First-principles data

Q: What does r²SCAN+U give for nickel manganese oxide (Ni13MnO14) [P-1]?
A: The volume per atom is 9.3 Å^3/atom.

Q: What does r²SCAN+U give for zinc molybdenum oxide (ZnMoO4) [I-4]?
A: The volume per atom is 25.0 Å^3/atom.
Measurements on ZnMoO4 (P-1) find a volume of 14.27 Å³/atom (diffraction).

Q: What does r2SCAN meta-GGA give for Li4Ba3Si2N6 [C2/m]?
A: The volume per atom is 13.4 Å^3/atom.

Q: What does HSE06 hybrid DFT give for InPO4 [Pnma]?
A: The volume per atom is 12.5 Å^3/atom.
When InPO4 (Cmcm) is measured, the volume is 11.75 Å³/atom (diffraction).

Q: What does r2SCAN meta-GGA give for the Th-Hf compound Th2Hf3 [Pbcm]?
A: The volume per atom is 26.5 Å^3/atom.

Task: estimate the r2SCAN meta-GGA result for Sr3In [Pnma].
Answer: volume per atom 45.0 Å^3/atom

Q: What does r²SCAN+rVV10 give for strontium bismuth telluride (Sr5Bi2Te2) [R3]?
A: The volume per atom is 37.3 Å^3/atom.

Task: estimate the r2SCAN meta-GGA result for hafnium titanium tin carbide (Hf2TiSn2C2) [R-3m].
Answer: volume per atom 16.3 Å^3/atom

Q: What does r2SCAN meta-GGA give for niobium molybdenum oxide (NbMoO4) [I41md]?
A: The volume per atom is 11.4 Å^3/atom.

Q: What does r2SCAN meta-GGA give for KSi8As3 [C2/m]?
A: The volume per atom is 23.6 Å^3/atom.

Task: estimate the r2SCAN meta-GGA result for strontium palladium oxide (Sr4PdO5) [I4/m].
Answer: volume per atom 15.9 Å^3/atom

Task: estimate the r2SCAN meta-GGA result for Mg2Ta2W3N8 [Cmcm].
Answer: volume per atom 10.3 Å^3/atom

Task: estimate the r2SCAN meta-GGA result for manganese titanium nitride (MnTiN2) [P2/c].
Answer: volume per atom 10.0 Å^3/atom

Task: estimate the r²SCAN+U result for yttrium manganese tungsten oxide (Y11MnW12O48) [P2/m].
Answer: volume per atom 12.9 Å^3/atom

Task: estimate the HSE06 hybrid DFT result for Cs2GeTeSe2 [C2/m].
Answer: volume per atom 42.4 Å^3/atom

Q: What does r2SCAN meta-GGA give for CsCa4Nb5WO20 [P-1]?
A: The volume per atom is 15.1 Å^3/atom.

Q: What does r²SCAN+rVV10 give for cesium iridium gallium germanide (CsIrGa4Ge2) [P4/mmm]?
A: The volume per atom is 22.6 Å^3/atom.

Q: What does r2SCAN meta-GGA give for RhSnBr5 [P21]?
A: The volume per atom is 34.6 Å^3/atom.

Task: estimate the r2SCAN meta-GGA result for silver copper sulfide (AgCuS) [Cmcm].
Answer: volume per atom 18.3 Å^3/atom
When it is measured, the volume is 18.00 Å³/atom (diffraction).

Task: estimate the r2SCAN meta-GGA result for nickel gallium boride (Ni20Ga3B6) [Fm-3m].
Answer: volume per atom 9.7 Å^3/atom

Q: What does r²SCAN+rVV10 give for NaB3O5 [Pna21]?
A: The volume per atom is 9.6 Å^3/atom.
When NaB3O5 (P21/c) is measured, the volume is 11.12 Å³/atom (diffraction).

Task: estimate the r2SCAN meta-GGA result for calcium ferrite-type CaAl2O4.
Answer: volume per atom 9.4 Å^3/atom
Experimentally, CaAl2O4 (P21/c) has a volume of 12.73 Å³/atom (diffraction).

Q: What does r2SCAN meta-GGA give for copper zirconium sulfide (CuZr2S4) [Fd-3m]?
A: The volume per atom is 20.1 Å^3/atom.

Q: What does r2SCAN meta-GGA give for calcium palladium aluminum silicide (CaPdAlSi2) [I-4m2]?
A: The volume per atom is 17.5 Å^3/atom.

Task: estimate the r2SCAN meta-GGA result for the Li-Fe-Ir-Ga compound LiFe2Ir4Ga [P4/mmm].
Answer: volume per atom 13.2 Å^3/atom

Q: What does r2SCAN meta-GGA give for gallium titanium oxide (GaTi4O3) [P-3m1]?
A: The volume per atom is 13.0 Å^3/atom.

Task: estimate the r²SCAN+rVV10 result for LaSbTe [P4/nmm].
Answer: volume per atom 31.1 Å^3/atom

Task: estimate the r2SCAN meta-GGA result for the Fe-Ga compound Fe2Ga [P-3m1].
Answer: volume per atom 12.4 Å^3/atom

Q: What does r2SCAN meta-GGA give for the V-Ni-Rh compound VNiRh [Imm2]?
A: The volume per atom is 12.4 Å^3/atom.

Q: What does r2SCAN meta-GGA give for In8W7Se14S8 [R3]?
A: The volume per atom is 26.3 Å^3/atom.

Q: What does r²SCAN+rVV10 give for Co2GeSe [Pmn21]?
A: The volume per atom is 13.6 Å^3/atom.

Q: What does r2SCAN meta-GGA give for titanium tantalum boride (TiTa2B6) [R-3m]?
A: The volume per atom is 9.3 Å^3/atom.